DFT results

kagome FeGe; PET-OMat-S (machine-learned potential); volume 14 Å3/atom; vs measured: FeGe (P213): volume = 12.89 Å³/atom (diffraction)
NbC (I4/mmm); PBEsol; DOS near EF (about ±0.4 eV) 0.359 states/eV per atom; Drude plasma energy ħω_p averaged over directions 7.593 eV; unscreened plasma energy in the basal plane 7.585 eV; ωp ∥ c 7.607 eV; mean ρ0 × λ over crystal directions 7.075 10⁻¹⁶ Ω m²; in-plane ρλ product 7.085 10⁻¹⁶ Ω m²
ordered In0.5Al1.5O3 (R3); RPBE; calculated widest band gap in the vicinity of the Fermi level 3.852 eV; calculated HOMO-LUMO gap 3.852 eV
2H-InAs, (10-10) slab, 3.7 Å slab; PBEsol; EA 3.7 eV; vs measured: InAs (phase not stated): electron affinity = 4.9 eV (vacuum-cleaved surface)
PdYGe (F-43m), (1 1 0) slab, 6.8 Å slab; PBE; DOS near EF (about ±0.2 eV) 0.704 states/eV per atom
tetradymite-type Sb2SeTe2, freestanding sheet, 3-layer-thick film; HSE06; calculated min. direct gap 0.464 eV; vs measured: bulk Sb2SeTe2 (R-3m): band gap = 0.34 eV (296 K, optical transmission)
MoTiTe4 (C2/m), freestanding sheet, 2-layer-thick film; rev-vdW-DF2; DOS near EF (about ±0.2 eV) 0.702 states/eV per atom
Mn6AlGaC2 (Fm-3m); AM05 (remark: doubtful: it includes the strain energy of another functional's geometry); ΔH_mix relative to Mn3AlC (Pm-3m) and Mn3GaC (Pm-3m) 0.094 meV/atom